{"compound": "hexagonal YCo₃Cu₂ intermetallic", "space_group": "P6/mmm", "method": "r²SCAN", "crystal density [g cm⁻³]": 7.72, "energy above the convex hull of competing phases [meV/atom]": 43, "cohesive energy (E_coh) [eV atom⁻¹]": 4.44, "electronic density of states at the Fermi level N(E_F) [per eV per atom]": 0.44}
{"compound": "NdBi", "space_group": "Fm-3m", "measured": "formation enthalpy -53.2 kcal/mol (NaCl type)", "method": "r2SCAN+rVV10", "heat of formation [eV atom⁻¹]": -1.2}
{"compound": "orthorhombic NaH₂PO₄", "space_group": "Fdd2", "method": "the Bethe-Salpeter equation (on r2SCAN's bands)", "E_b^BSE (lowest singlet exciton) [eV]": 1.271, "splitting between the lowest singlet and the lowest bright exciton [meV]": 0.000, "total oscillator strength density of the lowest-lying bright exciton [per nm³]": 0.32, "oscillator strength f of the lowest-energy bright exciton, maximized over light polarization [per nm³]": 1.0, "ΔE_ST [meV]": 239.5}
{"compound": "monoclinic HgK₂IBr₃", "space_group": "P2₁", "method": "r2SCAN+rVV10", "crystal density [g cm⁻³]": 4.20, "cohesive energy (E_coh) [eV atom⁻¹]": 2.50}
{"compound": "beta-TiCl3", "space_group": "P63/mcm", "measured": "TiCl3 (phase not stated): density 2.68 g/cm³ (approximate), cohesive energy 3.93 eV per atom (heats of formation)", "method": "r2SCAN+rVV10", "crystal density [g cm⁻³]": 2.69, "energy above the convex hull of competing phases [meV/atom]": -77, "cohesive energy (E_coh) [eV atom⁻¹]": 4.19}
{"compound": "Na2MgNi6O14", "space_group": "C2", "method": "r2SCAN+rVV10", "crystal density [g cm⁻³]": 4.54, "cohesive energy (E_coh) [eV atom⁻¹]": 4.46}
{"compound": "trigonal potassium tungsten molybdenum selenide (K₂W₃Mo₃Se₆)", "space_group": "P321", "method": "r²SCAN", "crystal density [g cm⁻³]": 6.68, "energy above the convex hull of competing phases [meV/atom]": 22, "cohesive energy (E_coh) [eV atom⁻¹]": 4.83}
{"compound": "NiAs-type MoN", "space_group": "P6₃/mmc", "measured": "MoN (phase not stated): formation enthalpy -17 kcal/mol", "method": "LDA", "heat of formation [eV atom⁻¹]": -0.8}
{"compound": "orthorhombic KSb₂Cl₇", "space_group": "Ima2", "method": "HSE06", "computed smallest direct gap [eV]": 4.30}
{"compound": "tetragonal calcium iridium germanide (CaIr₂Ge₂)", "space_group": "I4/mmm", "method": "r²SCAN", "magnetization M [Bohr magnetons per atom]": 0.0}
{"compound": "spinel Co₂GeO₄", "measured": "band gap 3.16 eV (diffuse reflectance)", "method": "PBEsol+DMFT at 600 K, paramagnetic", "maximum instantaneous local moment along a single axis (DMFT) [μ_B]": 2.89, "largest long-lived local moment along one axis in paramagnetic DMFT [μ_B]": 2.9, "computed energy gap of the paramagnetic state from dynamical mean-field theory [eV]": 2.9}
{"compound": "Rb2AgNbS4", "space_group": "Pccm", "method": "r2SCAN+rVV10", "heat of formation [eV atom⁻¹]": -1.2}
{"compound": "orthorhombic strontium lutetium oxide (SrLu₂O₄)", "space_group": "Cmcm", "method": "PBEsol, quasi-harmonic to first order", "average linear thermal expansion coefficient at 300 K (PBEsol) [×10⁻⁶ K⁻¹]": 9.4, "average linear thermal expansion coefficient from 300 to 1000 K calculated with PBEsol [×10⁻⁶ K⁻¹]": 10.5, "PBEsol Grüneisen parameter γ at 300 K": 1.50, "isochoric thermal pressure coefficient at 300 K calculated with the PBEsol functional [MPa/K]": 3.76}
{"compound": "trigonal cobalt uranium oxide (Co₂UO₆)", "space_group": "P3̄1m", "method": "HSE06", "heat of formation [eV atom⁻¹]": -2.1}
{"compound": "tetragonal titanium tantalum cobalt germanide (Ti₂TaCo₆Ge₃)", "space_group": "I4/mmm", "method": "r²SCAN", "heat of formation [eV atom⁻¹]": -0.3}
{"compound": "AgMnSe2", "space_group": "I-42d", "method": "r2SCAN+rVV10", "crystal density [g cm⁻³]": 5.42, "energy above the convex hull of competing phases [meV/atom]": 99, "cohesive energy (E_coh) [eV atom⁻¹]": 3.45, "electronic density of states at the Fermi level N(E_F) [per eV per atom]": 0.39}
{"compound": "orthorhombic Mn₇CoGa₂ intermetallic", "space_group": "Pmn2₁", "method": "r²SCAN", "computed band-gap energy [eV]": 0.0}
{"compound": "hexagonal FrAs₄O₆Cl", "space_group": "P6/mmm", "method": "r²SCAN", "ε_∞ (r2SCAN)": 3.49}
{"compound": "monoclinic barium gold thorium oxide (BaAu₂ThO₄)", "space_group": "C2/m", "method": "HSE06", "average volume per atom [Å³/atom]": 21}
{"compound": "monoclinic manganese vanadium oxide (MnV₂O₆)", "space_group": "C2", "method": "r2SCAN+U", "crystal density [g cm⁻³]": 2.00, "energy above the convex hull of competing phases [meV/atom]": 80}
{"compound": "monoclinic silver manganese oxide (AgMnO₂)", "space_group": "C2/m", "method": "r2SCAN+U+rVV10", "heat of formation [eV atom⁻¹]": -1.4}
{"compound": "RbCr3TeO8", "space_group": "C2/m", "method": "r2SCAN+U", "computed smallest direct gap [eV]": 1.81}
{"compound": "GdYbO2F", "space_group": "P-3m1", "method": "r²SCAN", "magnetization M [Bohr magnetons per atom]": 0.0}
{"compound": "cubic sodium barium iridium hydride (NaBaIrH₆)", "space_group": "F4̄3m", "method": "r²SCAN", "crystal density [g cm⁻³]": 5.05, "energy above the convex hull of competing phases [meV/atom]": -27, "cohesive energy (E_coh) [eV atom⁻¹]": 3.32}